Calculated properties

At the DFT-PBEsol level, Ag2Sn (Cmcm) (lattice parameters set to Ag2Al values) shows a density of states within about 0.2 eV of the Fermi level of 0.220 states/eV per atom, a shear modulus (Hill average) of 46.23 GPa, a Young's modulus (Hill average) of 129.2 GPa, a Poisson's ratio (Hill average) of 0.398, a longitudinal speed of sound in a polycrystal of 4.855 km/s and a transverse speed of sound in a polycrystal of 2.002 km/s.

According to DFT-HSE06, In4AlN3As2 (Cm) has a density of states within about 0.2 eV of the Fermi level of 0.046 states/eV per atom.

According to DFT-r2SCAN, cubic Laves phase UIr2 has a density of states within about 0.2 eV of the Fermi level of 1.303 states/eV per atom, a spin polarisation near the Fermi level of 27.73 % and a largest spin moment on one atom of 2.171 μB.

According to MS-PBEl, Y3Au2Ag3 (P-62m) (+2% [11-20] uniaxial strain) has a density of states within about 0.2 eV of the Fermi level of 0.543 states/eV per atom.

According to DFT-r2SCAN, Pt3Ni (P4/mmm) has a density of states within about 0.2 eV of the Fermi level of 0.806 states/eV per atom, a mean Fermi velocity of 4.919 10⁵ m/s, a spin polarisation near the Fermi level of -27.39 % and a largest spin moment on one atom of 1.061 μB.

At the DFT-PBEsol level, LiPd2Sb (Fm-3m) (lattice parameters set to YPd2Sb values) shows a density of states within about 0.2 eV of the Fermi level of 0.510 states/eV per atom and a mean Fermi velocity of 6.332 10⁵ m/s.

According to DFT-HSE06, LaAu2Cu2 (I4/mmm) has a density of states within about 0.2 eV of the Fermi level of 0.386 states/eV per atom.

At the vdW-DF2 level, YAu4Ag2 (I4/mmm) (+2% biaxial strain in the (001) plane, other dimensions held) shows a density of states within about 0.2 eV of the Fermi level of 0.489 states/eV per atom.

At the rMS-RPBEl level, CoPtAgCu (Pmm2) (lattice parameters set to CoNiAgCu values) shows a density of states within about 0.2 eV of the Fermi level of 0.546 states/eV per atom, a mean Fermi velocity of 4.609 10⁵ m/s, a spin polarisation near the Fermi level of -33.55 % and a largest spin moment on one atom of 1.913 μB.

At the HSEsol level, Pd2In3 (P-3m1) shows a density of states within about 0.2 eV of the Fermi level of 0.249 states/eV per atom.

According to rSCAN, Ru2Al3 (I4/mmm) (+1.5% [100] uniaxial strain) (remark: doubtful: the average over energy may be far from the value at the Fermi level itself, and can even change the other way) has a density of states within about 0.2 eV of the Fermi level of 0.230 states/eV per atom.

According to HISS, TmNiGe (P63/mmc) has a density of states within about 0.2 eV of the Fermi level of 0.503 states/eV per atom, a spin polarisation near the Fermi level of -1.74 % and a largest spin moment on one atom of 1.999 μB.

At the DFT-HSE06 level, CrRu3 (Pm-3m) (+1.6% uniaxial strain along [001]) shows a density of states within about 0.2 eV of the Fermi level of 0.679 states/eV per atom.

According to DFT (LDA), Pt2PbGe2 (P63/mmc) has a density of states within about 0.2 eV of the Fermi level of 0.382 states/eV per atom.

According to DFT-HSE06, YSc2P3 (I4/mmm) has a density of states within about 0.2 eV of the Fermi level of 0.064 states/eV per atom.

At the DFT-PBEsol level, Ni3Ag3Sn2 (P4mm) (ε_biax = -3.6% in the (001) plane) shows a density of states within about 0.2 eV of the Fermi level of 0.579 states/eV per atom and a mean in-plane stress, positive in tension of -3.571 GPa.

According to MS2, D03 Fe3Ge (+1.5% [111] uniaxial strain) has a density of states within about 0.2 eV of the Fermi level of 0.810 states/eV per atom, a mean Fermi velocity of 3.360 10⁵ m/s, a spin polarisation near the Fermi level of -29.30 %, a largest spin moment on one atom of 2.423 μB, an energy relative to the unstrained cell of 2.094 meV/atom and a uniaxial stress, positive in tension of 1.170 GPa. In the lab, unstrained Fe3Ge (Pm-3m) shows an ordered moment of 2.2 μB (for Fe, by magnetisation measurements).

According to r2SCAN+rVV10+SOC, ordered Zr0.5Ti0.5Se2 (P2/m) has a density of states within about 0.2 eV of the Fermi level of 0.111 states/eV per atom.

According to DFT-HSE06, Sr2PtAl (R3m) (ε_biax = -1.2% in the (0001) plane) has a density of states within about 0.2 eV of the Fermi level of 0.659 states/eV per atom, a mean Fermi velocity of 5.243 10⁵ m/s, an energy relative to the unstrained cell of 2.669 meV/atom and a mean in-plane stress, positive in tension of -0.918 GPa.

According to LDA (VWN), MnCoS2 (P-4m2) has a density of states within about 0.2 eV of the Fermi level of 0.678 states/eV per atom and a mean Fermi velocity of 2.220 10⁵ m/s.

At the HSEsol level, LaCu2Ga2 (P4/nmm) shows a density of states within about 0.2 eV of the Fermi level of 0.513 states/eV per atom.

According to DFT-HSE06, Sr2ZrAu3Sb4 (P-4m2) (lattice parameters set to Sr2ZrPd3Sb4 values) has a density of states within about 0.2 eV of the Fermi level of 0.394 states/eV per atom.

At the DFT-r2SCAN level, NiRu (Pm-3m) shows a density of states within about 0.2 eV of the Fermi level of 1.073 states/eV per atom and a mean Fermi velocity of 4.646 10⁵ m/s.

At the MS0 level, TiMnCo2 (P4/mmm) (remark: doubtful) shows a density of states within about 0.2 eV of the Fermi level of 0.261 states/eV per atom, a mean Fermi velocity of 4.658 10⁵ m/s, a spin polarisation near the Fermi level of 41.88 % and a largest spin moment on one atom of 3.276 μB.

At the DFT-PBEsol level, LuBiO2 (R-3m) (+0.75% uniaxial strain along [0001]) shows a density of states within about 0.2 eV of the Fermi level of 0.132 states/eV per atom, an energy relative to the unstrained cell of 0.651 meV/atom and a uniaxial stress, positive in tension of 1.789 GPa.

At the DFT-PBEsol level, 1T-PdSe2 (-1.2% [0001] uniaxial strain) shows a density of states within about 0.2 eV of the Fermi level of 0.407 states/eV per atom, a mean Fermi velocity of 5.740 10⁵ m/s, an energy relative to the unstrained cell of 0.516 meV/atom and a uniaxial stress, positive in tension of -0.725 GPa.

At the DFT (LDA) level, MgZr2Mo (P4/mmm) (+0.75% [001] uniaxial strain) shows a density of states within about 0.2 eV of the Fermi level of 0.991 states/eV per atom and a mean Fermi velocity of 3.112 10⁵ m/s.

At the DFT-PBEsol level, Co3Pt2PdNi2 (Pmmm) shows a density of states within about 0.2 eV of the Fermi level of 1.200 states/eV per atom, a spin polarisation near the Fermi level of -67.03 % and a largest spin moment on one atom of 1.847 μB.

At the DFT-PBEsol level, Co3Ni4 (R3) (strained +3% in shear between [1-100] and [0001]) shows a density of states within about 0.2 eV of the Fermi level of 1.130 states/eV per atom, a spin polarisation near the Fermi level of -71.39 %, a largest spin moment on one atom of 1.632 μB, an energy relative to the unstrained cell of 3.104 meV/atom and a shear stress of 3.176 GPa.

At the HISS level, UNi2In (Fm-3m) (+3.6% biaxial strain in the (001) plane) shows a density of states within about 0.2 eV of the Fermi level of 0.697 states/eV per atom, a mean Fermi velocity of 3.611 10⁵ m/s, an energy relative to the unstrained cell of 29.03 meV/atom and a mean in-plane stress, positive in tension of 7.331 GPa.

According to DFT-PBEsol, Y2MnPd4As3 (P-4m2) has a density of states within about 0.2 eV of the Fermi level of 0.509 states/eV per atom, a spin polarisation near the Fermi level of 17.37 % and a largest spin moment on one atom of 3.883 μB.

At the MS0 level, LuAuSi (P-6m2) (+0.75% [0001] uniaxial strain) shows a density of states within about 0.2 eV of the Fermi level of 0.211 states/eV per atom, an energy relative to the unstrained cell of 0.011 meV/atom and a uniaxial stress, positive in tension of 0.568 GPa.